Q: What does HSE give for B4SbAsP2 (space group Pm) (+3% shear strain between [010] and [001])?
A: The calculated smallest direct gap is 1.260 eV, the hole mass (harmonic mean over directions) is 0.319 m_e, the energy relative to the unstrained cell is 4.287 meV/atom and the shear stress is 3.399 GPa.

Task: estimate the HSE result for NaHg2InS4 (space group Cm, no. 8).
Answer: calculated smallest direct gap 1.355 eV and median energy of the optical transitions 5.657 eV

Q: What does r2SCAN0 give for Na2MgI4 (space group Cmmm, no. 65)?
A: The calculated smallest direct gap is 5.546 eV.

Task: estimate the HSE result for BiNbO4 (space group P2/c, no. 13).
Answer: calculated smallest direct gap 3.358 eV and hole mass (harmonic mean over directions) 0.802 m_e
Measurements on BiNbO4 (P-1) find an optical gap of 3.36 eV (at an unstated temperature, by diffuse reflectance, on a polycrystal).

Q: What does HSE06+D3(BJ) give for C9H3F2NO2S (space group C2/c, no. 15)?
A: The calculated smallest direct gap is 3.795 eV.

Task: estimate the vdW-DF3-opt2 result for Si8H19AlCl2N2 (space group P21, no. 4).
Answer: calculated smallest direct gap 3.256 eV

Q: What does GW (G0W0@HSE06) give for GeSnO3 (space group R3m, no. 160)?
A: The calculated smallest direct gap is 4.630 eV.

Task: estimate the r2SCANh result for C10H16N2O8Pd (space group P1, no. 1) (pressurized to 0.5 GPa).
Answer: calculated smallest direct gap 3.845 eV

Q: What does DD-r2SCANH give for Li4UO5 (space group I4/m) (+2.25% biaxial strain in the (001) plane)?
A: The calculated smallest direct gap is 5.111 eV.

Task: estimate the DFT-LDA result for MgCN2 (space group R-3m) (-1.5% biaxial strain in the (11-20) plane, other dimensions held).
Answer: calculated smallest direct gap 4.476 eV

Task: estimate the HSE06+D3(BJ) result for C6H2Cl2O4 (space group P21/c) (at 6 GPa).
Answer: calculated smallest direct gap 1.711 eV and hole mass (harmonic mean over directions) 2.095 m_e

Task: estimate the GGA-PBEsol result for LiBGeS4 (space group I-4, no. 82).
Answer: calculated smallest direct gap 2.882 eV

Q: What does DD-r2SCANH give for InGa2Al3As6 (space group P3m1) (-1.6% uniaxial strain along [11-20])?
A: The calculated smallest direct gap is 1.399 eV.

Task: estimate the HSE result for RbAgCu2H4 (space group F-43m, no. 216).
Answer: calculated smallest direct gap 1.591 eV

Task: estimate the SCAN0 result for C6H9N3S2 (space group P21, no. 4).
Answer: calculated smallest direct gap 3.765 eV

Q: What does HSE06@PBE give for Ga3AlN4 (space group P3m1, no. 156)?
A: The calculated smallest direct gap is 3.580 eV.
In experiments on Ga3AlN4 (alloy, P63mc), the band gap is 3.95 eV (film, 106 nm, 300 K, spectroscopic ellipsometry).

Task: estimate the HSE result for GeSe2 (space group I-42d, no. 122) (pressurized to 4 GPa).
Answer: calculated smallest direct gap 2.586 eV and hole mass (harmonic mean over directions) 0.357 m_e
As measured, GeSe2 (P21/c) at ambient pressure has a band gap of 2.5 eV (crystalline).

Q: What does HSE give for Cd3Zn4S5Se2 (space group R3m, no. 160) (lattice fixed to that of Mg3Zn4S5Se2)?
A: The calculated smallest direct gap is 1.820 eV.

Task: estimate the HSE06+D3(BJ) result for ClF (space group P21/c).
Answer: calculated smallest direct gap 3.853 eV

Q: What does HISS give for C17Fe5PtO16 (space group P-1, no. 2)?
A: The calculated smallest direct gap is 2.796 eV.

Task: estimate the GGA-PBEsol result for wolframite InTaO4 (space group P2/c) (+0.5% biaxial strain in the (001) plane).
Answer: calculated smallest direct gap 3.775 eV

Q: What does PBE0 give for FeGaAl (space group I4mm, no. 107) (pressurized to 8 GPa)?
A: The calculated smallest direct gap is 2.181 eV.

Task: estimate the mBEEF result for In4AlP4As (space group R3m) (+2% biaxial strain in the (11-20) plane, other dimensions held).
Answer: calculated smallest direct gap 0.704 eV

Task: estimate the sX-LDA result for Sn3S5Se (space group R3).
Answer: calculated smallest direct gap 1.833 eV